compound; space group; system; theory; result; expt.
L12 AlNi3; -; ε_[001] = +1%, uniaxial; r²SCAN; "N(E) within ~0.2 eV of EF 0.559 states/eV per atom; mean carrier speed at the Fermi energy 3.147 10⁵ m/s; spin polarization near the Fermi level -62.62 %; highest spin magnetic moment among all atomic sites 0.349 μB; strain energy Es 0.537 meV/atom; stress along the uniaxial loading direction (positive for tension) 1.558 GPa"; unstrained AlNi3 (cubic Cu3Au type (L1_2), Pm-3m): ordered moment = 0.075 μB (for Ni, magnetisation)
CaMgGe; P63/mmc; -; LDA; N(E) within ~0.2 eV of EF 0.153 states/eV per atom; -
AgRu2Ta; I-4m2; -; r2SCAN-L; "N(E) within ~0.2 eV of EF 1.264 states/eV per atom; mean carrier speed at the Fermi energy 2.224 10⁵ m/s"; -
TaTi2W3; P4/mmm; -; HSE; N(E) within ~0.2 eV of EF 1.141 states/eV per atom; -